Calculated properties

compound & symmetry & case & theory & remark & result & lab value \\
\hline
NbMoAl10 & P312 & - & PBEsol & - & lowest q = 0 optical phonon frequency ν$_{opt}$ (minus sign if imaginary) 140.2 cm⁻¹; phonon-limited basal-plane resistivity at 300 K 23.38 μΩ·cm; c-axis resistivity due to electron-phonon scattering at 300 K 42.39 μΩ·cm; total EPC strength λ 0.379; electron mean free path λ (300 K) 11.48 nm & - \\
cubic In$_{4}$N$_{3}$P & P-43m, no. 215 & - & HSE06 & - & calculated energy band gap 0.00 eV & - \\
orthorhombic HfPb$_{2}$GeO$_{8}$ & Cmm2, no. 35 & on the lattice of HfSn2GeO8 & LDA & - & calculated lowest direct band-gap energy E$_{dir}$ 1.203 eV & - \\
trigonal silver scandium manganese chloride (AgScMnCl$_{6}$) & P312, no. 149 & on the lattice of KScMnCl6 & PBEsol & - & maximum local spin moment 4.465 μ_B & - \\
Ru & Fm-3m & - & PBEsol & - & volume 13.4 Å³/atom & Ru (P63/mmc): volume 13.57 Å³/atom (diffraction) \\
orthorhombic intermetallic Y$_{6}$Zn$_{3}$AlGa$_{2}$ & Immm, no. 71 & - & r2SCAN+D3(BJ)-ATM & - & electronic density of states near the Fermi level (within about 0.4 eV) 0.558 states/eV per atom & - \\
Pb3Se4 & C2/m & - & PET-OMAD-S (machine-learned potential) & - & bulk modulus B 29 GPa & - \\
CsNbTeO6 & P312 & - & r²SCAN & without LO-TO splitting & highest Γ-point phonon frequency 722 cm⁻¹ & - \\
monoclinic SrZrSi$_{2}$O$_{7}$ & C2, no. 5 & +1% biaxial strain in the (001) plane & r²SCAN & without LO-TO splitting & highest Γ-point phonon frequency 974 cm⁻¹ & - \\
triclinic yttrium zirconium oxide (YZr$_{4}$O$_{9}$) & P1, no. 1 & at 2.5 GPa & HSE06 & - & electronic density of states near the Fermi level (within about 0.4 eV) 0.180 states/eV per atom & - \\
rhombohedral NiYScSiO$_{6}$ & R3, no. 146 & - & SCAN & - & calculated energy band gap 3.43 eV & - \\
Zn6SeSTe4 & I222 & - & r2SCAN+rVV10 & - & volume 23.2 Å³/atom & - \\
CdHg3STe3 & Amm2 & - & AM05 & - & E$_{f}$ -0.23 eV/atom & - \\
tetragonal intermetallic MnAgZnIn & P4mm, no. 99 & -2.25% uniaxial strain along [110], other dimensions held & HSE06 & doubtful: it relaxed to a cell whose proportions differ from the given one's by over 8% & lowest q = 0 optical phonon frequency ν$_{opt}$ (minus sign if imaginary) 69.38 cm⁻¹ & - \\
Sc2InAlN4 & P3m1 & - & PBEsol & without LO-TO splitting & highest Γ-point phonon frequency 731 cm⁻¹ & - \\
VPb2Br6 & C2/m & on the lattice of VPb2I6 & rVV10 & without LO-TO splitting & highest Γ-point phonon frequency 214 cm⁻¹ & - \\
tetragonal intermetallic NiAuSn$_{4}$ & P4/mmm, no. 123 & - & OFR2 & - & E$_{f}$ -0.11 eV/atom & - \\
monoclinic ordered Cd$_{0.5}$Hg$_{0.25}$Zn$_{0.25}$Se & Cm, no. 8 & +1.6% biaxial strain in the (001) plane & PET-OMat-S (machine-learned potential) & - & volume 28.8 Å³/atom & - \\
BaSr2Zn3O6 & C2 & at 3 GPa & r²SCAN & - & lattice parameter along the a axis 9.946 Å; b-axis length 5.674 Å; length of lattice vector c 6.479 Å; ρ$_{calc}$ 5.495 g/cm^3; average nearest-neighbour interatomic distance 2.049 Å; smallest first-neighbour distance of zinc 1.895 Å & - \\
tetragonal Cs$_{2}$K$_{2}$OCl$_{2}$ & I4/mmm, no. 139 & - & Hartree-Fock & - & calculated energy band gap 9.16 eV & - \\
rhombohedral strontium chromium fluoride (SrCrF$_{6}$) & R-3, no. 148 & - & PET-OMat-S (machine-learned potential) & doubtful: it relaxed to a cell whose proportions differ from the given one's by over 8% & volume 18.1 Å³/atom & SrCrF6 (R-3m): volume 12.52 Å³/atom (diffraction) \\
orthorhombic ordered In$_{0.75}$Ga$_{0.25}$P$_{0.75}$As$_{0.25}$ & Amm2, no. 38 & - & HSE06 & - & calculated lowest direct band-gap energy E$_{dir}$ 1.196 eV & - \\
β-Sn & I41/amd & -1% uniaxial strain along [001] & PBEsol & - & electronic density of states near the Fermi level (within about 0.2 eV) 0.466 states/eV per atom; average band velocity magnitude at E$_{F}$ 12.94 10⁵ m/s; total energy per atom referenced to zero strain 0.661 meV/atom; uniaxial stress σ (positive in tension) -0.854 GPa & - \\
zinc-blende ZnS & F-43m & -3% biaxial strain in the (111) plane & PBEsol & - & calculated lowest direct band-gap energy E$_{dir}$ 2.087 eV & unstrained ZnS (zincblende, F-43m): band gap 3.54 eV (300 K, direct) \\